{"formula": "Na2 S3 Zn2", "sg": "P21/c", "xc": "r²SCAN+rVV10", "mean atomic volume [Å³ per atom]": 21}
{"formula": "ordered Mg0.8Cd0.2Se", "sg": "P3m1", "xc": "r²SCAN+rVV10", "mean atomic volume [Å³ per atom]": 27}
{"formula": "B1 Gd1 Ni4", "sg": "P6/mmm", "xc": "r²SCAN", "mean atomic volume [Å³ per atom]": 12}
{"formula": "Cr15 Mo1 O88 Ta16", "sg": "R3m", "xc": "r²SCAN+rVV10", "mean atomic volume [Å³ per atom]": 14}
{"formula": "TaTe4", "sg": "P4/ncc", "xc": "r²SCAN", "mean atomic volume [Å³ per atom]": 30, "experiment": "TaTe4 (P4cc): volume 28.89 Å³/atom (diffraction)"}
{"formula": "CaMg2Bi2", "sg": "P-3m1", "xc": "r²SCAN+rVV10", "mean atomic volume [Å³ per atom]": 30, "experiment": "volume 29.76 Å³/atom (diffraction)"}
{"formula": "O9 Ti3 Y2", "sg": "Pnma", "xc": "r²SCAN", "mean atomic volume [Å³ per atom]": 12}
{"formula": "In6 Sc5", "sg": "Immm", "xc": "GGA-PBEsol", "mean atomic volume [Å³ per atom]": 23}
{"formula": "Ir1 Mo1 Ti3", "sg": "Cmcm", "xc": "r²SCAN", "mean atomic volume [Å³ per atom]": 16}
{"formula": "Gd5 O12 Y3", "sg": "I212121", "xc": "r²SCAN", "mean atomic volume [Å³ per atom]": 15}
{"formula": "Ga2 S1 Zr4", "sg": "C2/m", "xc": "r²SCAN", "mean atomic volume [Å³ per atom]": 20}
{"formula": "Pb2Bi2Po2S3", "sg": "P-3m1", "xc": "optB86b-vdW", "mean atomic volume [Å³ per atom]": 30}
{"formula": "Ti5NbC3", "sg": "C2/m", "xc": "r²SCAN", "mean atomic volume [Å³ per atom]": 13}
{"formula": "β-TeO2", "sg": "Pbca", "xc": "HSE06+D3", "mean atomic volume [Å³ per atom]": 15, "experiment": "volume 15.36 Å³/atom (diffraction)"}
{"formula": "Ge6 Ir7 Mg4", "sg": "Im-3m", "xc": "r²SCAN", "mean atomic volume [Å³ per atom]": 16}
{"formula": "Mo16Ni31Ir", "sg": "Fmm2", "xc": "GGA-PBEsol", "mean atomic volume [Å³ per atom]": 12}
{"formula": "Pb1 Se36 W17", "sg": "P-6m2", "xc": "r²SCAN+rVV10", "mean atomic volume [Å³ per atom]": 21}
{"formula": "CeAu5Cd", "sg": "I-4m2", "xc": "r²SCAN", "mean atomic volume [Å³ per atom]": 20}
{"formula": "O4 Rh1 Sr2", "sg": "I4/mmm", "xc": "r²SCAN", "mean atomic volume [Å³ per atom]": 14}
{"formula": "ordered SbTe0.5Se2.5", "sg": "Cmcm", "xc": "r²SCAN+rVV10", "mean atomic volume [Å³ per atom]": 32}
{"formula": "ordered GeTe0.5Se0.5", "sg": "R-3m", "xc": "HSE", "mean atomic volume [Å³ per atom]": 24}
{"formula": "Rh3 Sm1", "sg": "P63/mmc", "xc": "r²SCAN", "mean atomic volume [Å³ per atom]": 17}
{"formula": "Ti3AlC2 MAX phase", "case": "no spin", "xc": "r²SCAN", "mean atomic volume [Å³ per atom]": 13}
{"formula": "Sb1 Se6 Ti2", "sg": "C2/m", "xc": "rev-vdW-DF2", "mean atomic volume [Å³ per atom]": 24}